monoclinic CSi4 in C2/m was studied in PET-OMAD-S (machine-learned potential), where its average volume per atom equals 16 Å3/atom.
Within AM05, Zr2TaRu6In3 in Cmmm (remark: doubtful: it includes the strain energy of another functional's geometry) is found to have a formation enthalpy of -0.3 eV/atom.
Within PBEsol, cubic Au6MgAl in Fm-3m is found to have a calculated energy band gap of 0.0 eV.
Within r²SCAN, zinc-blende magnesium selenide in F-43m (+1% (110) biaxial strain) is found to have an average volume per atom of 26 Å3/atom.
cubic HfCu4Al in F-43m was studied in PBEsol, where its Drude ħω_p (rms average over x, y and z) equals 3.844 eV, its bulk resistivity × MFP, directional mean equals 14.14 10⁻¹⁶ Ω m², its VRH Poisson's ratio equals 0.338, its polycrystalline longitudinal elastic wave velocity vl equals 4.943 km/s, its aggregate shear-wave velocity VS equals 2.444 km/s and its θD from elastic constants equals 343.7 K.
trigonal Ni2In3 in P-3m1 was studied in r²SCAN, where its bulk resistivity × MFP, c direction equals 19.43 10⁻¹⁶ Ω m².
Within SevenNet-l3i5 (machine-learned potential), hexagonal Ca4Ta2O9 in P63/m is found to have a stiffness matrix element C44 of 39.22 GPa, a VRH Poisson's ratio of 0.296, a polycrystalline longitudinal elastic wave velocity vl of 5.577 km/s, an aggregate shear-wave velocity VS of 3.001 km/s and a θD from elastic constants of 410.9 K.
Within r²SCAN+D4, monoclinic Na2LaBiSe2S2 in P2/m is found to have an orientationally averaged effective hole mass (harmonic average) of 0.525 m₀.
tetragonal CsTl2NbTe4 in I-42m was studied in AM05, where its formation enthalpy equals -0.4 eV/atom.
tetragonal BaTeS2 in P4mm was studied in PBEsol, where its density of electronic states g(E) within roughly 0.4 eV on either side of the Fermi level equals 0.174 states/eV per atom and its highest zone-center phonon frequency of the computed cell equals 257.8 1/cm.
rhombohedral VFe4AlGe2 in R-3m (lattice fixed to that of VFe4AlSi2) was studied in r²SCAN, where its mean nearest-neighbor separation equals 2.389 Å and its mean distance between the germanium site and the 8 closest atoms equals 2.402 Å.
Within HSE06, orthorhombic silicon disulfide (SiS2) in Pnnm is found to have a crystallographic density Dx of 3.022 g/cm³, a mean nearest-neighbor separation of 2.219 Å, a lattice constant a of 5.338 Å, a lattice parameter b of 5.794 Å, a lattice parameter c of 3.277 Å and a mean distance between the silicon site and the 6 closest atoms of 2.310 Å. Experiment gives SiS2 (Ibam) a density of 2020 kg/m³, or 2.02 g/cm³ (298 K).
pyrochlore Lu2V2O7 (at a pressure of 12 GPa) was studied in HSE06, where its total magnetic moment per atom equals 0.2 μ_B/atom. As measured, Lu2V2O7 (Fd-3m) has a net moment of 0.176 μB/atom (at 5 K, by magnetisation measurements, on a polycrystal).
Within r²SCAN+D3(BJ), AlP2 in P6/mmm is found to have an average volume per atom of 15 Å3/atom.
Within PET-OMat-S (machine-learned potential), cubic Mo3Sb in Pm-3n (remark: without LO-TO splitting) is found to have a highest optical phonon frequency at Γ of 232 1/cm.
orthorhombic La2Ni2Zn in Immm was studied in PBEsol+DMFT, where its largest screened d-shell local moment in the paramagnetic phase equals 0.053 μ_B, its largest instantaneous d-electron local moment equals 1.003 μ_B and its mass enhancement m*/m equals 1.150.
Within PET-OMat-S (machine-learned potential), orthorhombic V6Cr3Mo in Amm2 is found to have an average volume per atom of 13 Å3/atom.
Li4OI2 in I4/mmm (on the lattice of Li4OBr2) was studied in PBEsol+D3(BJ), where its calculated energy band gap equals 4.3 eV.
MoGeO2 in R-3m (-2% uniaxial strain along [11-20]) was studied in r²SCAN (remark: doubtful), where its density of electronic states g(E) within roughly 0.2 eV on either side of the Fermi level equals 0.327 states/eV per atom.
Within r²SCAN+D3(BJ), trigonal Ba2SCl2 in P-3m1 is found to have a formation enthalpy of -2.8 eV/atom.
monoclinic Cu2SiSTeSe in P21 was studied in LDA, where its calculated minimum direct band gap equals 0.747 eV.
rhombohedral CdGaAsS in R3m (+2% (0001) biaxial strain) was studied in HSE12, where its calculated minimum direct band gap equals 1.543 eV.
Within rVV10, rhombohedral Bi3InS6 in R3m (+1.5% (0001) biaxial strain) is found to have a min. optical phonon freq. at Γ (imag. as negative) of 19.87 1/cm.
Rb2ZnCl2Br2 in I4/mmm was studied in PBEsol, where its bulk modulus B0 equals 20 GPa.
monoclinic tantalum pentoxide (Ta2O5) in C2/m (+2% (100) biaxial strain) was studied in r²SCAN, where its E_strain equals 6.531 meV atom⁻¹ and its half-trace of the in-plane stress tensor (compression negative) equals 2.951 GPa.
tetragonal LaIrIn3 in I4mm was studied in N12, where its min. optical phonon freq. at Γ (imag. as negative) equals 50.45 1/cm.
ramsdellite titanium dioxide in Pnma (-1.2% (100) biaxial strain) was studied in GFN1-xTB (tight binding), where its E_strain equals 2.180 meV atom⁻¹ and its half-trace of the in-plane stress tensor (compression negative) equals -2.985 GPa.
Within r²SCAN, tetragonal In2BC2 in I4/mmm (remark: without LO-TO splitting) is found to have a highest optical phonon frequency at Γ of 1499 1/cm.
monoclinic Sc4Si3GeO14 in Pm was studied in r²SCAN+rVV10 (remark: doubtful), where its orientationally averaged effective hole mass (harmonic average) equals 2.522 m₀.
Within PBEsol, cubic Nb3Cu in Pm-3n is found to have an average volume per atom of 16 Å3/atom.
monoclinic K3RbAu2Sb2 in Pm was studied in HISS, where its average volume per atom equals 35 Å3/atom.
cubic La4Se3S in Pm-3m was studied in PET-OMAD-S (machine-learned potential), where its polycrystalline longitudinal elastic wave velocity vl equals 3.896 km/s, its aggregate shear-wave velocity VS equals 1.655 km/s and its θD from elastic constants equals 186.2 K.